[PBEsol] Al3GaN4 (space group #8), -0.75% biaxial strain in the (001) plane: atomic volume = 10.6 Å^3/atom
[r2SCAN+rVV10] PdCoMn2 (space group #123): net spin moment = 2.30 μB/atom
[r²SCAN] VTiNb2S8 (space group #8): N(E) within ~0.4 eV of E_F = 0.369 states/eV per atom, spin polarization near the Fermi level = 34.52 %, largest single-site spin moment (m_max) = 1.547 Bohr magnetons
[PBEsol] GeHf2O6 (space group #21): atomic volume = 22.1 Å^3/atom
[PBE] Ag2CuBi (space group P3m1): E_f = 0.25 eV/atom
[PBEsol] WTi2 (space group I4/mmm): theoretical density = 9.658 g/cm^3, average distance from each atom to its closest neighbor = 2.688 Å, lattice parameter a = 3.191 Å, lattice parameter c = 9.440 Å, average nearest-neighbor distance at the 8-coordinate Ti site = 2.787 Å
[WC] triiron carbide (space group #62), +1.5% biaxial strain in the (100) plane: N(E) within ~0.4 eV of E_F = 0.965 states/eV per atom, spin polarization near the Fermi level = -3.39 %, largest single-site spin moment (m_max) = 1.825 Bohr magnetons
[r2SCAN+D4] bixbyite In2O3 (space group Ia-3): atomic volume = 13.0 Å^3/atom [measured: volume 12.94 Å³/atom (diffraction)]
[PBE] Sn2Pd2TaSc (space group #160): lattice parameter a = 4.453 Å, lattice parameter c = 21.93 Å, theoretical density = 8.944 g/cm^3, average distance from each atom to its closest neighbor = 2.689 Å
[PBEsol] Sn2Ni3Pt3 (space group #115), -2.4% uniaxial strain along [110], other dimensions held: average distance from each atom to its closest neighbor = 2.652 Å, shortest Ni–neighbor distance in the first coordination shell = 2.652 Å, largest Ni–ligand distance in the first coordination shell = 2.755 Å
[r²SCAN] scandium orthoniobate (space group #115): lattice parameter a = 3.496 Å, lattice parameter c = 5.201 Å, theoretical density = 5.275 g/cm^3, average distance from each atom to its closest neighbor = 2.010 Å
[PBEsol] monoclinic strontium zinc tungstate, -0.75% uniaxial strain along [010]: largest W–ligand distance in the first coordination shell = 1.926 Å, mean ε_trans = 0.228 %